Mo2BC2 (#44) by optPBE-vdW -> volume 9 Å³ per atom
Ru2SiGe (#166), m/n superlattice, m = 2, n = 2 by DFT (PBEsol) -> formation energy -0.5 eV per atom
Cr2Co2SiGe (#187), m/n superlattice, m = 1, n = 1 by LAK -> magnetic moment 1.1 μB per atom
Cr2Co2AlGa (#38), m/n superlattice, m = 1, n = 1 by DFT (PBEsol) -> volume 11 Å³ per atom
PdAuIn3 (#13), m/n superlattice, m = 2, n = 2 by PET-OMat-S (machine-learned potential) -> volume 22 Å³ per atom
CoPt3Al2 (#8) by DFT (PBEsol) -> density of states within about 0.4 eV of the Fermi level 0.634 states/eV per atom, spin polarisation near the Fermi level -24.96 %, largest spin moment on one atom 0.952 μB
rutile VO2 (#136) by MACE-MPA-0 (machine-learned potential) -> volume 10 Å³ per atom; vs experiment: volume = 9.77 Å³/atom (diffraction)
Fe2Co4ZnSi (#129), m/n superlattice, m = 2, n = 2 by DFT-LDA -> magnetic moment 1.2 μB per atom
PbSe2 (#140) by DFT (r2SCAN) (remark: doubtful: the gap is so narrow that the bands may be crossed or inverted) -> calculated band gap 0.0 eV
LaPtGe2 (#63) by DFT (PBEsol) -> formation energy -1.0 eV per atom
Hg3ZnSeSTe2 (P3m1), 1 + 1 superlattice by WC -> elastic constant C44 12.28 GPa, highest zone-centre vibration of the computed cell 259.7 cm⁻¹, Poisson's ratio (Hill average) 0.363, longitudinal speed of sound in a polycrystal 3.065 km/s, transverse speed of sound in a polycrystal 1.420 km/s, elastic Debye temperature 154.7 K
Ba3PtAu8 (#166) by r²SCAN+SOC -> calculated band gap 0.0 eV
MoNi3Cu2Pd2 (Pmm2), 1 + 1 superlattice by DFT (r2SCAN) -> mean distance from Pd to its 12 nearest neighbours 2.629 Å
L12 MnNi3 (#221) by MACE-MPA-0 (machine-learned potential) -> formation energy -0.1 eV per atom
Sc2AlGaN4 (#6), m/n superlattice, m = 3, n = 3 by hybrid DFT (HSE06) -> calculated band gap 3.8 eV
Cs2SnGeCl2Br4 (Cm), 2 + 2 superlattice by DFT (r2SCAN) (remark: doubtful: the result may owe much to the strain of another method's geometry) -> electron effective mass 0.32 electron masses
CsAuTe (#63) by DFT-LDA (remark: doubtful) -> electron effective mass 0.45 electron masses
L12 NbCo3 (#221) by BLYP -> density of states within about 0.4 eV of the Fermi level 1.014 states/eV per atom
Mg2SeS (#26), m/n superlattice, m = 1, n = 1 by GLLB-SC (remark: doubtful) -> hole mass (harmonic mean over directions) 0.829 m_e
Au (#191) by DFT-LDA -> density of states within about 0.4 eV of the Fermi level 0.271 states/eV per atom
Hf3Zr3MnInBi (#174), m/n superlattice, m = 1, n = 1 by hybrid DFT (HSE06) -> calculated band gap 0.0 eV
Cr3Fe3N2 (#149), m/n superlattice, m = 2, n = 2 by DFT (PBEsol) -> magnetic moment 0.7 μB per atom
rocksalt ZnO (#225) by PBEsol0 (remark: doubtful: the result may have an error that comes from the set-up or the analysis) -> Young's modulus (Hill average) 213.0 GPa, elastic constant C11 255.1 GPa, elastic constant C12 129.9 GPa; vs experiment: ZnO (hexagonal, P63mc): Young's modulus = 122 GPa (293 K, polycrystal average from single-crystal data)
Fe3AlSi2 (P4/mmm) by HSE12 -> calculated band gap 0.0 eV